At the DFT-PBE level, tetragonal Ba1 O6 Pb1 Sn2 (P4/mmm) shows a lowest Γ-point phonon frequency excluding acoustic modes (imaginary reported as negative) of -81.39 cm^-1.

According to PET-OMat-S (machine-learned potential), trigonal ordered CdSe0.5Te0.5 (P3m1) ((0001) plane strained biaxially by +3%) has a lowest Γ-point phonon frequency excluding acoustic modes (imaginary reported as negative) of 32.52 cm^-1.

At the PET-OMAD-S (machine-learned potential) level, monoclinic Ag1 Bi2 Mg4 Sb3 (Pm) shows a lowest Γ-point phonon frequency excluding acoustic modes (imaginary reported as negative) of 26.19 cm^-1.

According to r2SCAN+D3(BJ)-ATM, cubic BP ((001) plane strained biaxially by +0.75%) has a lowest Γ-point phonon frequency excluding acoustic modes (imaginary reported as negative) of 815.4 cm^-1 and a mean electronic dielectric constant ε∞ of 8.746. Experiment gives unstrained BP (zinc-blende, F-43m) an electronic permittivity of 8.2.

At the rigid-ion Morse (force field) level, orthorhombic O2 Zr1 (Pca21) ((001) plane strained biaxially by +0.5%) shows a lowest Γ-point phonon frequency excluding acoustic modes (imaginary reported as negative) of 184.5 cm^-1.

At the DFT (r2SCAN) level, InGaSb2 (P3m1) shows a lowest Γ-point phonon frequency excluding acoustic modes (imaginary reported as negative) of 35.50 cm^-1.

At the MACE-MPA-0 (machine-learned potential) level, monoclinic ordered Ga0.2Al0.8As (Cm) shows a lowest Γ-point phonon frequency excluding acoustic modes (imaginary reported as negative) of 79.15 cm^-1.

According to PET-OMAD-S (machine-learned potential), CdZn2 (P6/mmm) has a lowest Γ-point phonon frequency excluding acoustic modes (imaginary reported as negative) of 42.43 cm^-1.

At the DFT-PBEsol level, a two-dimensional structure of Cd1 H2 O2 shows a lowest Γ-point phonon frequency excluding acoustic modes (imaginary reported as negative) of 220.3 cm^-1.

According to PET-OMAD-S+D3(BJ) (machine-learned potential), orthorhombic ordered WS1.5Se0.5 (Pmm2) has a lowest Γ-point phonon frequency excluding acoustic modes (imaginary reported as negative) of 31.02 cm^-1.

According to DFT-PBEsol, cubic Hg3 La1 (Pm-3m) has a lowest Γ-point phonon frequency excluding acoustic modes (imaginary reported as negative) of 43.28 cm^-1.

At the DFT-PBEsol level, orthorhombic ordered Ga0.5Al0.5N (Pmn21) shows a lowest Γ-point phonon frequency excluding acoustic modes (imaginary reported as negative) of 156.4 cm^-1, a mean electronic dielectric constant ε∞ of 5.129 and a n∞ (orientational average) of 2.265. Experimentally, Ga0.5Al0.5N (alloy, P63mc) has an electronic permittivity of 4.4 (film, in the basal plane, infrared ellipsometry).